{"formula": "Tl2SnF2Cl4", "sg": "C2/m", "xc": "r²SCAN+rVV10", "lattice parameter a [Å]": 9.011, "unit-cell edge length b [Å]": 9.849, "lattice parameter c [Å]": 6.637, "D_calc [g cm⁻³]": 5.403, "average nearest-neighbor distance [Å]": 2.396, "∠(a, c) of the conventional cell [deg]": 132.4}
{"formula": "MgRu₂Ge₂", "sg": "I4/mmm", "xc": "HSE06 hybrid DFT", "calculated electronic band gap [eV]": 0.0}
{"formula": "Zr₃Ti₃C₂N₄", "sg": "Pmm2", "xc": "r2SCAN meta-GGA", "lattice parameter a [Å]": 3.153, "unit-cell edge length b [Å]": 4.478, "lattice parameter c [Å]": 9.474}
{"formula": "ZnGa3Al12", "sg": "P4/mmm", "case": "neutral N interstitial, 32-atom cell, from the pure elements", "xc": "r2SCAN meta-GGA", "ΔEf [eV]": -0.5}
{"formula": "Gd₂ZnO₄", "sg": "C2/m", "xc": "HISS", "calculated widest gap in the density of states around EF [eV]": 5.282, "calculated energy gap between occupied and unoccupied states [eV]": 5.282, "max. atomic spin moment ms [Bohr magnetons]": 6.923}
{"formula": "PtNi₃", "sg": "I4/mmm", "case": "(100) face, 5.4 Å thick film", "xc": "HSE06 hybrid DFT", "remark": "doubtful: the cells may be in different spin or electronic states, so their differences needn't come from the stated change", "magnetic moment per atom [μB/atom]": 0.8}
{"formula": "CaTl₂Br₄", "sg": "C2/m", "case": "(100) face, 18.3 Å thick film", "xc": "r2SCAN meta-GGA", "VBM depth below vacuum [eV]": 6.5}
{"formula": "tetragonal SrTiO3", "sg": "I4/mcm", "case": "Ba substituting for Sr, 1 in 8", "xc": "DD-RSH-CAM", "calculated widest gap in the density of states around EF [eV]": 4.153, "calculated energy gap between occupied and unoccupied states [eV]": 4.153, "measured": "SrTiO3 (perovskite, I4/mcm): band gap 3.25 eV (single crystal, 8 K, time-gated photoluminescence)"}
{"formula": "SrMgPt₂Sn", "sg": "I-4m2", "case": "(100) face, 8.7 Å thick film", "xc": "TM", "remark": "doubtful: it includes the strain energy of another functional's geometry", "surface energy γ [J/m²]": 1.2}
{"formula": "In₄Ga₂Se₅S", "sg": "P3m1", "case": "neutral gallium-on-indium antisite (site 1 of 4), 36 atoms/cell", "xc": "r²SCAN+D3(BJ)", "average nearest-neighbor outward relaxation at the defect site [Å]": -0.165, "max. displacement of host atoms [Å]": 0.170}
{"formula": "PuB2C", "sg": "R-3m", "xc": "DFT (PBEsol)", "lattice parameter a [Å]": 6.528, "lattice parameter c [Å]": 10.61, "measured": "a = 6.509, c = 10.818 Å (ThB2C-type rhombohedral, single crystal, 295 K, hexagonal setting, single-crystal X-ray diffraction)"}
{"formula": "NdSeF", "sg": "P4/nmm", "xc": "r2SCAN meta-GGA", "volume per atom [A^3/atom]": 19}